First-principles data

When MnFe₂Ni (No. 139) is calculated with r²SCAN-L, the DOS within ~0.2 eV of E_F is 0.871 states/eV per atom, the ⟨v_F⟩ is 3.021 10⁵ m/s, the spin polarisation in the vicinity of the Fermi level is -0.19 % and the highest spin magnetic moment among all atomic sites is 2.081 μ_B. When Sc3CoAl4 (Im-3m) is calculated with DFT-r2SCAN, the E_form is -0.26 eV/atom. We ran PET-OMAD-S (machine-learned potential) on Nb₃MoRu₂ (No. 65) and found that its E_form is -0.22 eV/atom. As measured, unstrained BeO (P63mc) has a volume of 6.90 Å³/atom (diffraction). When zinc-blende beryllium oxide ((110) plane strained biaxially by -1%) is calculated with MS-B86bl, the volume per atom is 6.9 Å3/atom. We ran DFT-PBEsol on WRh₂Al (No. 123) and found that its G_VRH is 148.9 GPa, its VRH Young's modulus is 375.6 GPa, its second-order elastic constant C11 is 508.6 GPa, its second-order elastic constant C12 is 108.2 GPa, its second-order elastic constant C13 is 188.7 GPa and its second-order elastic constant C33 is 376.0 GPa. In the lab, unstrained VO2 (Pnma) shows a volume of 11.21 Å³/atom (diffraction). When paramontroseite vanadium dioxide (No. 62) ((001) plane strained biaxially by +2%) is calculated with MACE-MPA-0 (machine-learned potential) (remark: doubtful: it relaxed to a cell whose proportions differ from the given one's by over 8%), the volume per atom is 11.6 Å3/atom. When RbKCu₂O₂ (No. 38) is calculated with DFT (LDA), the computed band gap is 1.15 eV. When SnGe₂ (No. 44) is calculated with r²SCAN+SOC, the DOS within ~0.2 eV of E_F is 0.020 states/eV per atom. When Pt6Ge2S (P-62m) is calculated with MACE-MPA-0 (machine-learned potential) (remark: doubtful: it relaxed to a cell whose proportions differ from the given one's by over 8%), the volume per atom is 15.6 Å3/atom. We ran PET-MAD-S 1.6 (machine-learned potential) on Mg₂Zn₄TeSSe₄ (No. 12) (constrained to the Mg₂Cd₄TeSSe₄ lattice) and found that its lowest zone-centre optic mode frequency (negative when imaginary) is -114.9 cm^-1. When TiFeNiAl (F-43m) (+4.5% biaxial strain in the (001) plane, other dimensions held) is calculated with LAK (remark: doubtful), the DOS within ~0.2 eV of E_F is 0.565 states/eV per atom, the ⟨v_F⟩ is 3.049 10⁵ m/s, the spin polarisation in the vicinity of the Fermi level is 4.72 % and the highest spin magnetic moment among all atomic sites is 1.763 μ_B. When Ca10CuAg (I4/mmm) is calculated with DFT-HSE06, the DOS within ~0.4 eV of E_F is 0.818 states/eV per atom, the max. Γ phonon freq. (computed cell) is 172.8 cm^-1 and the enthalpy of mixing ΔH_mix from the P4/mmm end members Ca₅Ag and Ca₅Cu is 1.364 meV atom⁻¹. When ordered InSb₀.₇₅P₀.₂₅ (No. 215) is calculated with DFT-r2SCAN, the density is 5.441 g/cc, the nearest-neighbor distance averaged over all atoms is 2.698 Å, the unit cell dimension a is 6.391 Å, the mean separation ⟨d⟩ between phosphorus and its 4 closest neighbors is 2.625 Å and the mean separation ⟨d⟩ between antimony and its 4 closest neighbors is 2.818 Å. When Ti₄CN (No. 119) is calculated with HISS, the computed band gap is 0.00 eV. When Y₃InCu₄O₈ (No. 166) is calculated with PET-OMAD-S (machine-learned potential), the Debye temperature from elastic constants is 373.2 K. We ran DFT-HSE06 on ZrAu (No. 63) and found that its DOS within ~0.2 eV of E_F is 0.771 states/eV per atom and its ⟨v_F⟩ is 3.010 10⁵ m/s.